According to GW (G₀W₀@r2SCAN), lead tin sulfide (Pb2SnS3) (Pmmn) has a calculated VBM–CBM gap of 1.21 eV.
According to r2SCAN+D3(BJ), hafnium zirconium oxide (Hf2ZrO) (Cc) (+0.5% biaxial strain parallel to (001)) has a calculated VBM–CBM gap of 0.00 eV.
At the LAK level, AlIn2PAs2 (Pm) (uniaxial strain ε = +1% along [001]) shows a calculated VBM–CBM gap of 1.29 eV.
According to HSE06, Ge2SeTe (Pmn21) has a calculated VBM–CBM gap of 0.81 eV.
According to LAK, intermetallic Ni2CuAl (P2/m) has a calculated VBM–CBM gap of 0.00 eV.
At the HSE12s level, rubidium copper arsenide (Rb5CuAs2) (R-3m) (at the lattice parameters of Cs5CuAs2) shows a calculated VBM–CBM gap of 0.68 eV.
According to DD-r2SCANH, C6H14O5 (C2) (at p = 6 GPa) has a calculated VBM–CBM gap of 9.91 eV.
According to HSE06, MgCd2Hg2Te5 (Imm2) (+1.5% biaxial strain in the (001) plane) has a calculated VBM–CBM gap of 0.98 eV.
At the LAK level, CdZn3S3Se (Amm2) shows a calculated VBM–CBM gap of 1.86 eV.
At the r2SCAN level, nickel cadmium zinc selenide (Ni2CdZnSe4) (I-42m) shows a calculated VBM–CBM gap of 0.00 eV.
According to DD-r2SCANH, barium molybdenum oxide (Ba2MoO5) (I4mm) has a calculated VBM–CBM gap of 5.99 eV.
At the HSE06 level, ZnBa2O2Cl2 (C2/m) (remark: doubtful: two programs disagree under PBEsol) shows a calculated VBM–CBM gap of 5.45 eV.
According to B3PW91, indium gallium tungsten oxide (InGaWO6) (P-31c) (uniaxial strain ε = -1% along [0001]) has a calculated VBM–CBM gap of 4.44 eV.
At the HSE06 level, SnGe4Se5 (Immm) shows a calculated VBM–CBM gap of 0.00 eV.
At the SCAN0 level, intermetallic NaBaHgBi (F-43m) (+1% biaxial strain parallel to (111)) shows a calculated VBM–CBM gap of 1.73 eV.
At the HSE06 level, Hg4P6N12O (I-43m) shows a calculated VBM–CBM gap of 2.35 eV.
According to HSE06+D3, C8H2Cl4O4 (C2/m) (at p = 4.5 GPa) has a calculated VBM–CBM gap of 4.29 eV.
According to OFR2, AgAlTe2 (silver aluminum telluride) (Cm) has a calculated VBM–CBM gap of 0.00 eV. As measured, AgAlTe2 (I-42d) has a band gap of 2.3 eV.
According to BEEF-vdW, intermetallic Zr5Al3 (I4/mcm) has a calculated VBM–CBM gap of 0.00 eV.
At the TASK level, Mo4SSe6Te (Cm) shows a calculated VBM–CBM gap of 0.85 eV.
According to B3PW91, LaF3 (lanthanum fluoride) (P63/mmc) (+2% strain along the [0001] axis, no transverse cell relaxation) has a calculated VBM–CBM gap of 9.48 eV. In experiments on unstrained LaF3 (P-3c1), the band gap is 10.0 eV (approximate).
According to HSE06, tantalum niobium selenide (TaNbSe8) (P422) has a calculated VBM–CBM gap of 0.00 eV.
According to r2SCAN+D3(BJ), HgBr (mercurous bromide) (I4/mmm) has a calculated VBM–CBM gap of 2.19 eV.
According to PBEsol, intermetallic Ti3IrCo2 (P-3m1) has a calculated VBM–CBM gap of 0.00 eV.
According to HSE06, Ba2NiAl (R3m) has a calculated VBM–CBM gap of 0.00 eV.
According to r2SCAN, Ni3AuSe (Pm-3m) has a calculated VBM–CBM gap of 0.00 eV.
According to LDA, θ-alumina (sheared by +3.38% between the [100] and [010] axes) has a calculated VBM–CBM gap of 4.68 eV. As measured, unstrained Al2O3 (θ, C2/m) has a band gap of 7.4 eV.
At the PBEsol+DMFT level, Sn3Nb2S2Se8 (P3m1) shows a calculated VBM–CBM gap of 0.00 eV.
According to HSE06, intermetallic Nb4Zn3 (P6/mmm) has a calculated VBM–CBM gap of 0.00 eV.
At the PBEsol level, α-tungsten monoboride (I41/amd) (+4.5% strain along the [100] axis, no transverse cell relaxation) shows a calculated VBM–CBM gap of 0.00 eV. As measured, unstrained WB (I41/amd) has a band gap of 0 eV (a metal, no gap).
According to PBEsol+DMFT, VPSe (Immm) ((001)-plane biaxial strain: +2.25%, cell clamped out of plane) has a calculated VBM–CBM gap of 0.00 eV.
At the r2SCAN level, Li3Y3Pd2PtSi3 (Imm2) shows a calculated VBM–CBM gap of 0.74 eV.